Calculated properties

Task: estimate the GFN1-xTB (tight binding) result for MoNbSe8W2 [Pmm2].
Answer: volume 18.7 Å³ per atom

Q: What does DFT (r2SCAN) give for C3GeSi3Sn [P3m1]?
A: The volume is 14.0 Å³ per atom.

Task: estimate the DFT-PBEsol result for CoFeNi [C2/m].
Answer: volume 10.8 Å³ per atom

Task: estimate the DFT-PBE result for CaO6SrTi2 [I-42m].
Answer: volume 11.9 Å³ per atom

Task: estimate the PET-MAD-S 1.6 (machine-learned potential) result for InN4ScY2 [Cm].
Answer: volume 13.4 Å³ per atom

Q: What does MACE-MPA-0 (machine-learned potential) give for AlCuNi [P3m1]?
A: The volume is 12.4 Å³ per atom.

As measured, Sr2Ge (Pnma) has a volume of 33.67 Å³/atom (diffraction).
Task: estimate the CHGNet 0.3.0 (machine-learned potential) result for distrontium germanide (Sr2Ge) [Pnma] (remark: doubtful: it relaxed to a cell whose proportions differ from the given one's by over 8%).
Answer: volume 34.8 Å³ per atom

Q: What does r²SCAN+D3(BJ) give for SiZr3 [P4_2/n]?
A: The volume is 20.3 Å³ per atom.

In experiments on CuO2Sc (P63/mmc), the volume is 12.77 Å³/atom (100 K, diffraction).
Q: What does LDA+U give for CuO2Sc [C2/m]?
A: The volume is 12.2 Å³ per atom.

Q: What does DFT-PBEsol give for Ga2AlAs2N [Pm]?
A: The volume is 18.0 Å³ per atom.

Task: estimate the PET-OMAD-S (machine-learned potential) result for ordered In0.5Ga0.5As [P3m1].
Answer: volume 25.5 Å³ per atom

In experiments on Ti (P63/mmc), the volume is 17.66 Å³/atom (diffraction).
Task: estimate the PET-MAD-S 1.6 (machine-learned potential) result for Ti [P6/mmm].
Answer: volume 17.1 Å³ per atom

Q: What does PET-OMat-S+D3(BJ) (machine-learned potential) give for 3R-molybdenum diselenide [R3m]?
A: The volume is 19.7 Å³ per atom.

Task: estimate the DFT-PBE result for Al2AsGaP2 [Imm2].
Answer: volume 21.9 Å³ per atom

Q: What does DFT-PBE give for AgCuS2 [P2_1/c]?
A: The volume is 19.4 Å³ per atom.

Q: What does vdW-DF-C09 give for MgPb3O4 [I4mm] (remark: doubtful: it relaxed to a cell whose proportions differ from the given one's by over 8%)?
A: The volume is 18.5 Å³ per atom.

Q: What does PET-MAD-S 1.6 (machine-learned potential) give for CaCu5 [P6/mmm]?
A: The volume is 14.7 Å³ per atom.

Task: estimate the MACE-MPA-0 (machine-learned potential) result for AsFe2S2Sb [P-1].
Answer: volume 15.5 Å³ per atom

Q: What does MACE-MPA-0 (machine-learned potential) give for Ti2Co3GeSi3 [Amm2]?
A: The volume is 13.1 Å³ per atom.

Q: What does MACE-MPA-0+D3(BJ) (machine-learned potential) give for In3Sb3SeTe8 [Cm]?
A: The volume is 30.2 Å³ per atom.

Q: What does bond-order (force field) give for ordered CdTe0.25Se0.75 [P-43m]?
A: The volume is 29.1 Å³ per atom.

Experiment gives Se (P21/c) a volume of 29.25 Å³/atom (150 K, diffraction).
Q: What does PET-OMAD-S (machine-learned potential) give for selenium (Se) [Pm-3m]?
A: The volume is 21.6 Å³ per atom.

In experiments on CsAlBr4 (Pnma), the volume is 38.05 Å³/atom (293 K, diffraction).
Task: estimate the PET-OMAD-S+D3(BJ) (machine-learned potential) result for cesium tetrabromoaluminate (CsAlBr4) [Pnma].
Answer: volume 34.3 Å³ per atom

Experiment gives Si (Fd-3m) a volume of 20.02 Å³/atom (diffraction).
Task: estimate the DFT-PBE result for diamond cubic silicon.
Answer: volume 20.4 Å³ per atom